Computed values

Compound & Symmetry & Method & Cell volume per atom [Å^3/atom] & experiment \\
\hline
cubic TiMo & Pm$\bar{3}$m & r2SCAN & 15.7 & - \\
monoclinic Mg$_{2}$Hg$_{2}$STe$_{3}$ & Pm & r2SCAN & 31.9 & - \\
monoclinic Sb$_{6}$SeTe$_{8}$ & C2/m & HSE06+D3 & 31.6 & - \\
C16 Al$_{2}$Cu & - & r2SCAN & 14.4 & volume 14.96 Å³/atom (diffraction) \\
trigonal WTi$_{2}$O$_{6}$ & P$\bar{3}$1m & PBEsol & 10.4 & - \\
tetragonal Sc$_{4}$ZrZn & P4/mmm & r2SCAN+D3(BJ)-ATM & 22.3 & - \\
orthorhombic SrCaMgPSb & Cmc2$_{1}$ & SevenNet-l3i5 (machine-learned potential) & 28.7 & - \\
rhombohedral Ta$_{3}$V$_{3}$CrGa & R3 & r2SCAN & 15.0 & - \\
CaHfZrIr2 & I-4m2 & r2SCAN & 22.2 & - \\
monoclinic SrAg$_{2}$Te$_{2}$ & C2/c & r2SCAN+D3(BJ)-ATM & 30.5 & - \\
orthorhombic TaFeP & Pnma & PBEsol & 12.4 & - \\
monoclinic PdRhRu$_{12}$ & P2/m & r2SCAN & 13.6 & - \\
rhombohedral Zr$_{2}$TiS$_{3}$Se$_{3}$ & R3 & HSE06+D3 & 23.3 & - \\
Y8ZnAl2 & C2/m & PBEsol & 26.7 & - \\
iodide of Millon's base (Hg$_{2}$NI) & - & PET-OMat-S (machine-learned potential) & 29.9 & - \\
rhombohedral VInO$_{3}$ & R3c & r2SCAN & 11.3 & - \\
rhombohedral Ge$_{4}$C & R$\bar{3}$m & PBEsol & 18.3 & - \\
monoclinic Si$_{4}$Ge$_{3}$Sn & Cm & GFN1-xTB (tight binding) & 23.9 & - \\
Ir3SeSTe4 & Cm & PBEsol & 21.5 & - \\
monoclinic BiIn$_{2}$GaS$_{6}$ & P2$_{1}$/m & HSE06 & 23.9 & - \\
monoclinic Sc$_{4}$Te$_{3}$Se & C2/m & PET-MAD-S 1.6 (machine-learned potential) & 24.2 & - \\
trigonal MgYPt$_{2}$Si$_{2}$ & P$\bar{3}$m1 & MACE-MPA-0 (machine-learned potential) & 17.5 & - \\
tetragonal Ag$_{2}$CuGa$_{2}$ & I4mm & r2SCAN & 15.8 & - \\
β-SrCN$_{2}$ & - & HSE06 & 17.2 & volume 17.12 Å³/atom (293 K, diffraction) \\
Pt2Ni3Al5 & P4/mmm & SevenNet-0 (machine-learned potential) & 13.1 & - \\
tetragonal WCo$_{2}$Ni & I4/mmm & SevenNet-0 (machine-learned potential) & 11.8 & - \\
orthorhombic Nb$_{5}$Au & Cmmm & r2SCAN & 17.7 & - \\
tetragonal WMo$_{4}$Si$_{3}$ & I4/mcm & PBEsol & 14.1 & - \\
Sc2Cr2CSi2 & C2/m & PET-OMat-S (machine-learned potential) & 14.3 & - \\
orthorhombic Hf$_{4}$InAlN$_{2}$ & Amm2 & PBEsol & 15.9 & - \\
Ti2Cu3Al & Cmmm & r2SCAN & 13.9 & - \\
orthorhombic Zr$_{3}$GeSi & Cmmm & N12 & 18.5 & - \\